In experiments on C8H9N3O2S2 (P-1), the volume is 10.53 Å³/atom (293 K, diffraction). BEEF-vdW predicts that C8H9N3O2S2 in P-1, triclinic has a V/N of 11.3 Å³ per atom.
DFT (r2SCAN) predicts that Li8Si in I4/mmm, tetragonal has a V/N of 17.3 Å³ per atom.
hybrid DFT (HSE06) predicts that Nb6C in P-31m, trigonal has a V/N of 16.7 Å³ per atom.
Experimentally, GeTe (Fm-3m) has a volume of 27.27 Å³/atom (diffraction). DFT-PBEsol gives GeTe in P63/mmc a V/N of 26.2 Å³ per atom.
HISS predicts that Al6Zn6ScY2 in Fmmm, orthorhombic (under uniaxial strain of -1.2% in the [001] direction) has a V/N of 17.8 Å³ per atom.
DFT-PBEsol gives Ga6Co5V in Immm, orthorhombic a V/N of 12.1 Å³ per atom.
PET-OMat-S (machine-learned potential) predicts that Zn4PbS4Te in Imm2, orthorhombic has a V/N of 24.4 Å³ per atom.
DFT-PBEsol gives PdCu3Ca2Ge2P2 in C2, monoclinic a V/N of 16.3 Å³ per atom.
DFT-PBEsol predicts that ZrFe6P4 in P-6m2 has a V/N of 11.1 Å³ per atom.
In the lab, unstrained SiO2 (P3221) shows a volume of 12.56 Å³/atom (298 K, diffraction). PET-OMAD-S (machine-learned potential) gives SiO2 in P2_1/c, monoclinic (ε_biax = -1.5% in the (100) plane) (remark: doubtful) a V/N of 16.0 Å³ per atom.
DFT (r2SCAN) predicts that CrCs2ClBr5 in I4mm, tetragonal (ε_biax = -2.4% in the (001) plane) has a V/N of 32.5 Å³ per atom.
MACE-MPA-0 (machine-learned potential) predicts that Al3Ir2Fe in P4/mmm, tetragonal has a V/N of 13.0 Å³ per atom.